DFT results

formula & symmetry & case & method & remark & result & experimental value \\
\hline
tetragonal intermetallic LuFe$_{4}$Al$_{8}$ & I4/mmm, no. 139 & neutral Al-site vacancy (VAl) (12-fold site), 26-atom cell, μ$_{i}$ = μ$_{i}$(pure element) & PBEsol & - & defect formation enthalpy ΔH$_{f}$ 2.72 eV & - \\
YbMnSb2 & P4/nmm & - & r2SCAN & - & largest on-site spin moment 4.045 μB & YbMnSb2 (orthorhombic Pnma): ordered moment = 3.17 μB (single crystal, for Mn, single-crystal neutron diffraction) \\
hexagonal intermetallic ScRuIn & P$\bar{6}$2m, no. 189 & (10$\bar{1}$0)-oriented surface, slab thickness = 10.9 Å & PBEsol & - & γ$_{surf}$ 1.55 J/m^2 & - \\
monoclinic Hf$_{2}$Ti$_{2}$SnS$_{10}$ (hafnium titanium tin sulfide) & C2/m, no. 12 & isolated sheet, 2 monolayers & HSE12s & - & average electron effective mass 0.44 m_0 & - \\
orthorhombic intermetallic Sr$_{2}$PdAuIn$_{4}$ & Amm2, no. 38 & (010)-oriented surface, slab thickness = 11.4 Å & rev-vdW-DF2 & - & work function φ 3.77 eV & - \\
orthorhombic Y$_{3}$GaSi$_{3}$ (yttrium gallium silicide) & Imm2, no. 44 & neutral Si-site vacancy (VSi) (9-fold site), 35-atom cell, μ$_{i}$ = μ$_{i}$(pure element) & PBEsol & - & defect formation enthalpy ΔH$_{f}$ 2.22 eV & - \\
MnCo3Al4 & P4/mmm & (110) surface, 4.0 Å film & PBEsol & - & magnetic moment 0.46 μB/atom & - \\
monoclinic BaY$_{2}$Se$_{3}$ (barium yttrium selenide) & C2/m, no. 12 & - & PBEsol & - & DOS near E$_{F}$ (about ±0.4 eV) 0.404 states/eV per atom & - \\
orthorhombic intermetallic ZrAgZnSn & Pmmm, no. 47 & Ge dopant on a Sn site (GeSn), 1 of 8 replaced & BEEF-vdW & - & DOS near E$_{F}$ (about ±0.4 eV) 0.369 states/eV per atom & - \\
tetragonal SrAg$_{2}$GaGe (strontium silver gallium germanide) & I4mm, no. 107 & Pb dopant on an Ag site (PbAg), 1 of 10 replaced & r2SCAN & - & lattice parameter a 4.507 Å; c lattice constant 10.86 Å; average bond length at the dopant site (4 nearest neighbors) 2.822 Å; lattice volume change on a per-atom basis 2.177 % & - \\
tetragonal intermetallic Pd$_{5}$Cu$_{4}$ & I4/mmm, no. 139 & (101)-oriented surface, slab thickness = 13.4 Å & SOGGA & - & work function φ 4.89 eV & - \\
half-Heusler ThRhSb & - & (110)-oriented surface, slab thickness = 4.7 Å & HSEsol & - & IP 3.84 eV & - \\
PdPt11Te6 & Cm & middle pair & HSE06 & - & DOS near E$_{F}$ (about ±0.4 eV) 0.374 states/eV per atom & - \\
monoclinic FeAs$_{4}$ (iron arsenide) & C2/m, no. 12 & S dopant on an As site (SAs) (next to 3 As and 1 Fe), 1 of 24 replaced & PBEsol & - & DOS near E$_{F}$ (about ±0.4 eV) 0.282 states/eV per atom & - \\
tetragonal Au$_{5}$Ag$_{4}$Ge (gold silver germanide) & P4/mmm, no. 123 & - & r2SCAN & - & computed electronic band gap 0.00 eV & - \\
tetragonal intermetallic LaYPd$_{2}$ & P4/mmm, no. 123 & Ni dopant on a Pd site (NiPd), 1 of 16 replaced & PET-OMat-S (machine-learned potential) & - & substitution energy E$_{sub}$ 1.09 eV & - \\
AuCu4 & Immm & - & EAM (force field) & - & bulk modulus B 187 GPa & - \\
Mo3S3SeTe2 & Cm & sheet, 1 layer & HSE12s & - & computed electronic band gap 1.83 eV & - \\
trigonal intermetallic Ta$_{2}$Nb & P$\bar{3}$m1, no. 164 & (10$\bar{1}$0)-oriented surface, slab thickness = 16.1 Å & PBEsol & - & absorptance of the freestanding film at 193 nm 21.71 % & - \\
cubic Yb$_{4}$Rh$_{7}$Sb$_{6}$ (ytterbium rhodium antimonide) & Im$\bar{3}$m, no. 229 & Pb dopant on a Sb site (PbSb), 1 of 24 replaced & PBEsol & - & substitution energy E$_{sub}$ 1.05 eV & - \\
trigonal intermetallic CoNi$_{2}$Cu$_{2}$ & P$\bar{3}$m1, no. 164 & (10$\bar{1}$0)-oriented surface, slab thickness = 8.6 Å & PBEsol & - & magnetic moment 0.60 μB/atom & - \\
rhombohedral Ag$_{4}$Sn$_{3}$Se$_{8}$ (silver tin selenide) & R$\bar{3}$m, no. 166 & neutral Sn-site vacancy (VSn), supercell of 30 atoms & BEEF-vdW & - & DOS near E$_{F}$ (about ±0.4 eV) 0.380 states/eV per atom & - \\
tetragonal intermetallic Zr$_{2}$RuGa$_{8}$ & P4/mmm, no. 123 & Sn dopant on a Ga site (SnGa) (site 2 of 3), 1 of 32 replaced & TM & - & DOS near E$_{F}$ (about ±0.4 eV) 0.385 states/eV per atom & - \\
trigonal Cu1 Ga1 Mg3 Y3 Zn1 & P3, no. 143 & neutral C interstitial (C$_\text{i}$), 27-atom cell, μ$_{i}$ = μ$_{i}$(pure element) & LDA & doubtful: it includes the strain energy of another functional's geometry & defect formation enthalpy ΔH$_{f}$ 0.27 eV & - \\
tetragonal Ga1 In1 Li1 Na1 S4 & I$\bar{4}$, no. 82 & - & SevenNet-0 (machine-learned potential) & doubtful: the cell and its end members may not have kept one structure & enthalpy of mixing ΔH$_{mix}$ from the I$\bar{4}$ end members Li$_{2}$InGaS$_{4}$ and Na$_{2}$InGaS$_{4}$ 19.14 meV per atom & - \\
rutile TiO2 & P42/mnm & Ca substituting for Ti, 1 in 16 & vdW-DF & doubtful: the moment doesn't fit the electron count, so bands are partly filled on this k-mesh & computed widest band gap in the vicinity of the Fermi level 1.782 eV; computed ε(lowest unoccupied) − ε(highest occupied) 0.000 eV & undoped TiO2 (rutile, P42/mnm): band gap = 3.0 eV (direct) \\
HfVS2Se2 & Cm & - & LDA & doubtful: it includes the strain energy of another functional's geometry & enthalpy of formation -1.10 eV/atom & - \\
monoclinic intermetallic CaPt$_{2}$Zn & C2/m, no. 12 & - & HISS & - & DOS near E$_{F}$ (about ±0.4 eV) 0.265 states/eV per atom & - \\
Hf3TiC2N2 & C2/m & - & PBEsol & - & DOS near E$_{F}$ (about ±0.4 eV) 0.260 states/eV per atom & - \\
rock-salt scandium monosulphide & - & Nb dopant on a Sc site (NbSc), 1 of 16 replaced & PBEsol & - & DOS near E$_{F}$ (about ±0.4 eV) 0.557 states/eV per atom & - \\
Ta2Si & I4/mcm & - & BLYP & - & DOS near E$_{F}$ (about ±0.4 eV) 0.613 states/eV per atom & - \\
Mg3WO6 & R-3 & - & HSE06 & - & enthalpy of formation -2.57 eV/atom & - \\